First-principles data

We ran PET-OMAD-S (machine-learned potential) on AlB2-type tungsten diboride and found that its mean atomic volume is 8.7 A^3/atom. Experimentally, it has a volume of 8.03 Å³/atom (diffraction).
When Ti5Ni3 (Im-3m) is calculated with mBEEF, the E_form is -0.22 eV atom⁻¹.
When Ta5Cr (Cmmm) is calculated with HSE (remark: doubtful: it includes the strain energy of another functional's geometry), the E_form is 0.19 eV atom⁻¹.
We ran r²SCAN on a neutral vacant Gd site in Ruddlesden-Popper SrGd2Al2O7 (48-atom supercell, referenced to the pure elements) and found that its defect formation enthalpy ΔHf is 13.02 eV.
We ran r²SCAN on TaMnRuGa (F-43m) and found that its D(E) averaged from about 0.4 eV below to about 0.4 eV above EF is 0.672 states/eV per atom, its spin polarization near EF is -90.16 % and its maximum local spin moment is 1.322 Bohr magnetons.
When a Sb substitutional on Y in AlB2-type yttrium diboride (P6/mmm) (1 in every 18 substituted) is calculated with GGA-PBEsol, the energy of substitution is 2.94 eV.
When the (110) face of NbMnFeAl (F-43m) (d_slab = 4.2 Å) is calculated with HISS, the D(E) averaged from about 0.2 eV below to about 0.2 eV above EF is 0.356 states/eV per atom, the spin polarization near EF is 27.77 % and the maximum local spin moment is 3.843 Bohr magnetons.
We ran GGA-PBEsol on a neutral vacant Ca site in Ca2Mg5Y (I4/mmm) (periodic cell with 32 atoms) and found that its D(E) averaged from about 0.4 eV below to about 0.4 eV above EF is 0.747 states/eV per atom.